- FrCuO(100) (Cmcm, orthorhombic), 9.1 Å film: DFT (PBEsol) ionization energy 2.45 eV
- PbSnSSe(010) (P21/m, monoclinic), 8.4 Å film: DFT (PBEsol) surface energy per unit area 0.27 J m⁻²
- InAlPSb(11-20) (R3m, rhombohedral), 8.4 Å film: DFT (r2SCAN) surface energy per unit area 0.35 J m⁻²
- CoPd5 (R32, rhombohedral), Ru-on-Co substitution, 1 in 4: DFT (PBEsol) ΔE_sub 0.60 eV
- TaW4Mo4, (100) film, about 10 Å thick (on the ordered crystal's own axes): hybrid DFT (HSE06) work function φ 4.14 eV
- HfTiAsP (P-3m1, trigonal), Sb-on-As substitution, 1 in 8: mBEEF density of states N(E) averaged over approximately E_F ± 0.4 eV 0.342 states/eV per atom
- DyMn2Ge2 (I4/mmm): HSEsol density of states N(E) averaged over approximately E_F ± 0.2 eV 0.375 states/eV per atom, spin polarisation near the Fermi level -36.44 %, maximum atom-resolved spin moment 5.062 μB [experiment: ordered moment = 10.2 μB (for Dy)]
- NaCNS(010) (Pnma, orthorhombic), 10.0 Å film: hybrid DFT (HSE06) theoretical E_gap 5.15 eV
- In2Si2O7 (C2/m), Nb substituting for Si, 25% Nb: r2SCAN+D3(BJ)-ATM (remark: doubtful: the moment doesn't fit the electron count, so bands are partly filled on this k-mesh) net magnetic moment of the simulation cell (spin only) 0.866 μB, maximum atom-resolved spin moment 0.382 μB
- Ti8Si2C3N3 (P-3m1, trigonal): DFT (LDA) (remark: doubtful: it includes the strain energy of another functional's geometry) formation energy -1.41 eV per atom
- BaAu3Ga2 (P6/mmm, hexagonal), neutral vacant Au site, 36-atom cell, from the pure elements: DFT (PBEsol) E_form 0.87 eV
- Ti7C2N5 (R-3m), O substituting for N (site 2 of 3), 20% O: rSCAN density of states N(E) averaged over approximately E_F ± 0.4 eV 0.429 states/eV per atom
- Cd3HgS2Te2(11-20) (P3m1, trigonal), 6.5 Å film: AM05 electron affinity χ 3.70 eV
- LaSbO4(001) (I41/a, tetragonal), 8.7 Å film: optB88-vdW (remark: doubtful: it includes the strain energy of another functional's geometry) surface energy per unit area 1.05 J m⁻²
- Y5CS5 (P-1, triclinic), neutral vacant Y site (site 2 of 3), 33-atom cell, from the pure elements: DFT (PBEsol) E_form 4.49 eV
- Ga3AlTeSe3 (P3m1), neutral Se vacancy (site 1 of 6), 64-atom cell, from the pure elements: GAM (remark: doubtful: it includes the strain energy of another functional's geometry) E_form 2.06 eV
- CoPt8(100) (I4/mmm, tetragonal), 16.5 Å film: vdW-DF2 work function φ 5.61 eV
- AgBiOSe(101) (P4/nmm, tetragonal), 3.7 Å film: hybrid DFT (HSE06) electron affinity χ 3.08 eV
- Ta3N5 (Cmcm): DFT (r2SCAN) a-axis lattice constant 3.872 Å, unit cell dimension b 10.26 Å, cell parameter along the c axis 10.30 Å [experiment: a = 3.886, b = 10.212, c = 10.262 Å (diffraction, on the paper's own axes)]
- Al3BP2As2 (R3m, rhombohedral), neutral vacant B site, 32-atom cell: DFT (LDA) (remark: doubtful: the moment doesn't fit the electron count, so bands are partly filled on this k-mesh) net magnetic moment of the simulation cell (spin only) 0.778 μB, maximum atom-resolved spin moment 0.202 μB
- MnCu4In(10-10) (P63mc, hexagonal), 12.7 Å film: hybrid DFT (HSE06) theoretical E_gap 0.00 eV
- ZnSb2(001) (P21/c, monoclinic), 4.3 Å film: hybrid DFT (HSE06) mean distance to the closest neighbouring atom 2.611 Å, film thickness (nucleus to nucleus) 4.136 Å, separation of the closest pair of atoms 2.582 Å
- Mg3Ag2Ga4Al2 (P-3m1, trigonal), neutral vacant Mg site (13-fold site), 44-atom cell, from the pure elements: MACE-MPA-0 (machine-learned potential) E_form 0.84 eV
- LaHBr2 (P63/mmc, hexagonal), 2D form, 2 layers: EV93 electron affinity χ 3.04 eV